{"compound": "Na3BaSr2BiAs2", "space_group": "Amm2, No. 38", "method": "r²SCAN+rVV10", "average Na Bader charge [e]": 0.77, "average Ba Bader charge [e]": 1.22, "average Sr Bader charge [e]": 1.38, "average Bi Bader charge [e]": -2.10, "average As Bader charge [e]": -2.09}
{"compound": "La4SiAsSe2", "space_group": "P2/m, No. 10", "method": "r²SCAN+rVV10", "D(EF) [per eV per atom]": 0.27}
{"compound": "K3Nd3P4S16", "space_group": "C2/c", "method": "r²SCAN+rVV10", "dNN(P–S) [Å]": 2.02, "dNN(Nd–S) [Å]": 2.84, "dNN(K–S) [Å]": 3.17}
{"compound": "Ca6As3P", "space_group": "P21/c, No. 14", "method": "r²SCAN+rVV10", "slope of Eg versus pressure [meV/GPa]": 39.7, "calculated change in band gap per unit volumetric strain [eV]": -1.63, "calculated hydrostatic deformation potential of the lowest direct gap (dE/d ln V) [eV]": -1.63, "bulk modulus −V(∂P/∂V) [GPa]": 41.1}
{"compound": "ThOs2", "space_group": "Fd-3m", "method": "DFT (r2SCAN)", "Th 6d orbital occupancy per atom": 2.8, "band center ε_6d − EF of occupied Th states [eV]": -3.15, "Th 5f orbital occupancy per atom": 0.7, "band center ε_5f − EF of occupied Th states [eV]": -1.92, "Os 5d orbital occupancy per atom": 6.8, "band center ε_5d − EF of occupied Os states [eV]": -2.86}
{"compound": "Ca2MgNi3Ge4", "space_group": "P-4m2, No. 115", "method": "DFT (r2SCAN)", "ε1 at 633 nm": -6.4, "imaginary part of the dielectric function at 633 nm": 12}
{"compound": "MgPt6Sn", "space_group": "P4/mmm, No. 123", "method": "DFT (r2SCAN)", "EFG Vzz (Mg) [×10²¹ V/m²]": -0.03, "EFG Vzz (Sn) [×10²¹ V/m²]": 1.77, "η of the EFG at Sn": 0.00}
{"compound": "C10H12Cl4CoN2", "space_group": "P-1", "method": "r²SCAN+rVV10", "electron effective mass at 12° from the a axis [m_0]": 6.8, "effective electron mass at 12° to the b* axis [m_0]": 17}
{"compound": "TiIr3B4", "space_group": "P63/m, No. 176", "method": "DFT (r2SCAN)", "absorption cross section per particle volume (C_abs/V) for a small sphere immersed in water, 400 to 700 nm [μm²/μm³]": 8.8, "absorption cross section per particle volume (C_abs/V) for a small sphere immersed in water, 700 to 1350 nm [μm²/μm³]": 3.9}
{"compound": "Mg3MnNi2", "space_group": "Fd-3m, No. 227", "method": "DFT (r2SCAN)", "incompressibility [GPa]": 76}
{"compound": "BiSeI", "space_group": "P21/m, No. 11", "lab value": "BiSeI (Pnma): band gap = 1.29 eV (powder, diffuse reflectance)", "method": "r²SCAN+rVV10", "calculated VBM–CBM gap [eV]": 1.59}
{"compound": "Mg4RuGa5", "space_group": "I4mm", "method": "DFT (r2SCAN)", "hyperbolic bandwidth [eV]": 0.00, "average interband dielectric loss factor ε″ over the 800–2500 nm band": 43}
{"compound": "YP3O9", "space_group": "C2221, No. 20", "method": "DFT (r2SCAN)", "average Y Bader charge [e]": 2.42, "average P Bader charge [e]": 3.90, "average O Bader charge [e]": -1.57}
{"compound": "TiNb2P", "space_group": "Cmcm", "method": "DFT (r2SCAN)", "R(450 nm) [%]": 52, "R(550 nm) [%]": 56, "R(633 nm) [%]": 54, "R(650 nm) [%]": 54}
{"compound": "SrLaRh2Al4", "space_group": "Amm2, No. 38", "method": "DFT (r2SCAN)", "Drude plasma energy ħΩ_p [eV]": 3.56, "root mean square (RMS) electron velocity on the Fermi surface [×10⁵ m/s]": 4.61, "ρ0 × λ [×10⁻¹⁶ Ω m²]": 19.0, "minimum plasma frequency [eV]": 3.03, "maximum Drude plasma frequency [eV]": 4.07, "ρλ product along the best axis [×10⁻¹⁶ Ω m²]": 15.5}
{"compound": "Ba8Pt4Ag", "space_group": "Cm, No. 8", "method": "DFT (r2SCAN)", "ρλ figure of merit along the worst transport axis [×10⁻¹⁶ Ω m²]": 117}
{"compound": "Tutton salt K2Cu(SO4)2·6H2O", "method": "r²SCAN+U", "magnetization M [Bohr magnetons per atom]": 0.03}
{"compound": "YPd4CuZn2", "space_group": "R-3m, No. 166", "method": "DFT (r2SCAN)", "EFG Vzz (Y) [×10²¹ V/m²]": -5.20, "η of the EFG at Y": 0.00, "EFG Vzz (Cu) [×10²¹ V/m²]": -0.90, "η of the EFG at Cu": 0.00, "Cu quadrupolar coupling magnitude [MHz]": 4.79, "highest Cu NQR frequency [MHz]": 2.39}
{"compound": "Ag2Cu2AsO6", "space_group": "C2/m", "method": "DFT (r2SCAN)", "second-order elastic constant C11 [GPa]": 193, "second-order elastic constant C12 [GPa]": 87.3, "second-order elastic constant C13 [GPa]": 39.0, "second-order elastic constant C22 [GPa]": 234, "second-order elastic constant C23 [GPa]": 40.5, "second-order elastic constant C33 [GPa]": 236}
{"compound": "La4MnSi3O13", "space_group": "P63, No. 173", "method": "r²SCAN+U", "La 5d orbital occupancy per atom": 1.1, "normalized first moment of the occupied La 5d projected density of states about the VBM [eV]": -2.99, "La 4f orbital occupancy per atom": 0.2, "normalized first moment of the occupied La 4f projected density of states about the VBM [eV]": -2.01, "Mn 3d orbital occupancy per atom": 5.1, "normalized first moment of the occupied Mn 3d projected density of states about the VBM [eV]": -1.78}
{"compound": "Sr2PdAu4Ge3", "space_group": "P-4m2, No. 115", "method": "DFT (r2SCAN)", "absorption cross section per particle volume (C_abs/V) for a small sphere immersed in water, 400 to 700 nm [μm²/μm³]": 22, "absorption cross section per particle volume (C_abs/V) for a small sphere immersed in water, 700 to 1350 nm [μm²/μm³]": 8.0}
{"compound": "LaBiO3", "space_group": "R-3", "method": "DFT (r2SCAN)", "mean Bader basin volume V_Bader of La [Å^3]": 19.7, "mean Bader basin volume V_Bader of Bi [Å^3]": 21.1, "mean Bader basin volume V_Bader of O [Å^3]": 15.2}
{"compound": "C13H8Br2INO", "space_group": "P-1, No. 2", "method": "r²SCAN+rVV10", "distance to the convex hull [meV per atom]": 302, "E_coh [eV/atom]": 5.05, "calculated density [g/cm3]": 2.47, "ΔHf (incl. SOC) [eV/atom]": -0.007}
{"compound": "SrTiIrO6", "space_group": "P312, No. 149", "method": "DFT (r2SCAN)", "second-order elastic constant C11 [GPa]": 212, "second-order elastic constant C12 [GPa]": 106, "second-order elastic constant C13 [GPa]": 65.3, "second-order elastic constant C33 [GPa]": 111, "second-order elastic constant C44 [GPa]": 41.3, "second-order elastic constant C15 [GPa]": -17.5}
{"compound": "ZnPaCl6", "space_group": "C2/m, No. 12", "method": "r²SCAN+rVV10", "electron effective mass along [10−1] [m_0]": 1.8, "effective mass of electrons at an angle of 2° to [101] [m_0]": 6.5, "b-axis electron effective mass [m_0]": 16}
{"compound": "BaTi(PO4)2", "space_group": "P-3m1", "method": "DFT (r2SCAN)", "volume [Å³ per atom]": 14.1}
{"compound": "NH4N2SO2F5", "space_group": "P21/m, No. 11", "method": "hybrid DFT (HSE06)", "calculated VBM–CBM gap [eV]": 5.59}
{"compound": "CaScAu2", "space_group": "P4/mmm, No. 123", "method": "DFT (r2SCAN)", "incompressibility [GPa]": 77}
{"compound": "Nb3PTe3", "space_group": "P63/m, No. 176", "method": "hybrid DFT (HSE06)", "calculated VBM–CBM gap [eV]": 0.00}
{"compound": "LaY3Co8P8", "space_group": "P4/mmm", "method": "DFT (r2SCAN)", "mean Bader basin volume V_Bader of La [Å^3]": 20.6, "mean Bader basin volume V_Bader of Y [Å^3]": 13.7, "mean Bader basin volume V_Bader of Co [Å^3]": 11.3, "mean Bader basin volume V_Bader of P [Å^3]": 16.7}
{"compound": "BaCa2Mg", "space_group": "I4/mmm, No. 139", "method": "DFT (r2SCAN)", "reflectance dip wavelength [nm]": 540, "reflectance at the dip [%]": 44}
{"compound": "Ba2RhN2", "space_group": "I4/mmm, No. 139", "method": "DFT (r2SCAN)", "R(450 nm) [%]": 33, "R(550 nm) [%]": 33, "R(633 nm) [%]": 29, "R(650 nm) [%]": 29}